DFT results

SrCu2B2O6 (I4/mcm), +2% biaxial strain in the (100) plane | PBE (remark: not the ground state; doubtful) | strain normal to the (100) plane -1.012 %
Rh2NiCu2Al5 (C2/m), -1.6% uniaxial strain along [010] | SevenNet-0 (machine-learned potential) | energy relative to the unstrained cell 1.178 meV/atom | uniaxial stress, positive in tension -1.660 GPa
Pb2SnTiO6 (P4/mmm) | BLYP | calculated smallest direct gap 2.095 eV
ordered PtGe0.5Si0.5 (Pmc21) | PET-OMat-S (machine-learned potential) | volume 16.1 Å³/atom
Ag (silver) (C2/m), -1.2% biaxial strain in the (001) plane | EAM (force field) (remark: doubtful) | volume 17.0 Å³/atom; vs measured: unstrained Ag (Fm-3m): volume = 16.87 Å³/atom (diffraction)
PtNi3Ge4 (Pm) | AM05 | calculated band gap 0.00 eV
TiTa2NbAl8 (Imm2) | PBEsol | density of states within about 0.4 eV of the Fermi level 0.459 states/eV per atom
KBe2BO3Cl2 (R32) | PBE | hole mass (harmonic mean over directions) 2.140 m_e
ordered In0.5Sc0.5N (P4/mmm) | PBEsol (remark: doubtful) | static permittivity 62.6
Ru3Ni (Cmc21), -3% uniaxial strain along [001] | PBE | volume 13.0 Å³/atom
In2O3 (P3121) | r2SCAN+rVV10 (remark: doubtful) | hole mass (harmonic mean over directions) 1.976 m_e
Fe (Im-3m), spins ferromagnetic | LDA | net moment 1.95 μB/atom; vs measured: Fe (Im-3m): saturation moment per atom = 2.22 μB (magnetization)
TaC (F-43m) | PBEsol | volume 13.7 Å³/atom; vs measured: TaC (Fm-3m): volume = 11.04 Å³/atom (diffraction)
ordered VPtS0.5Se3.5 (P3m1) | PBE+D3(BJ) | volume 19.7 Å³/atom
SrRuO3 (SRO) (I4/mcm), -0.8% biaxial strain in the (100) plane | PBE | density of states within about 0.2 eV of the Fermi level 0.458 states/eV per atom | spin polarisation near the Fermi level -31.11 % | largest spin moment on one atom 0.979 μB | energy relative to the unstrained cell 1.465 meV/atom | mean in-plane stress, positive in tension -2.294 GPa; vs measured: unstrained SrRuO3 (perovskite, Pnma): ordered moment = 1.4 μB (for Ru, neutron diffraction)
ScAlO3 (scandium aluminate) (Cm), +2% biaxial strain in the (100) plane | rigid-ion Morse (force field) | energy relative to the unstrained cell 4.310 meV/atom | mean in-plane stress, positive in tension 2.515 GPa
TaWC (P3m1) | PBEsol (remark: doubtful: it includes the strain energy of another functional's geometry) | energy of formation -0.37 eV/atom
karrooite (magnesium dititanate) (Cmcm) | BLYP | volume 12.1 Å³/atom; vs measured: volume = 11.37 Å³/atom (diffraction)
Pb4SeS3 (Pm-3m), +2.4% biaxial strain in the (001) plane, other dimensions held | PBE (remark: without LO-TO splitting) | top optical phonon 106 cm-1
PbZn2SeTe2 (Imm2) | PET-OMAD-S (machine-learned potential) | energy of formation -0.33 eV/atom
Sr2TiPbO6 (Fm-3m) | HSE06 | calculated smallest direct gap 3.470 eV
ordered YSc1.5In0.5N3 (Cm), -2.4% biaxial strain in the (001) plane | SevenNet-0 (machine-learned potential) | volume 12.5 Å³/atom
ordered In0.5Ga0.5N (P3m1), +1.5% uniaxial strain along [1-100] | GFN1-xTB (tight binding) (remark: without LO-TO splitting) | top optical phonon 463 cm-1
RuPt (R-3m), +0.5% biaxial strain in the (0001) plane | PBEsol (remark: without LO-TO splitting) | top optical phonon 217 cm-1
CuSn4 (Ccce), +3% biaxial strain in the (010) plane | PET-MAD-S 1.6 (machine-learned potential) (remark: doubtful) | energy relative to the unstrained cell 31.36 meV/atom | mean in-plane stress, positive in tension 1.687 GPa
Ga2AlP3 (I-4m2), on the lattice of Ga2AlAs3 | r2SCAN | mean electron mass 0.12 m_e
TaSTe (P-6m2) | r2SCAN | density of states within about 0.2 eV of the Fermi level 1.101 states/eV per atom
LaAgPbSb (P4/nmm), +1.5% biaxial strain in the (110) plane | PET-OMAD-S (machine-learned potential) | energy relative to the unstrained cell 3.497 meV/atom | mean in-plane stress, positive in tension 1.418 GPa
RuAs4 (P21/c), +1% biaxial strain in the (100) plane | PBE | longest distance from As to its first shell of neighbours 2.616 Å | strain normal to the (100) plane -0.857 %
Hf11VO24 (Pmm2) | r2SCAN | mean electron mass 3.53 m_e
Lu2FeCoC2 (Pmmm), -1.2% biaxial strain in the (100) plane | PET-OMat-S (machine-learned potential) | energy relative to the unstrained cell 4.319 meV/atom | mean in-plane stress, positive in tension -4.170 GPa
ordered Sn0.5Si0.5O2 (F-43m) | RPBE | mean electron mass 0.48 m_e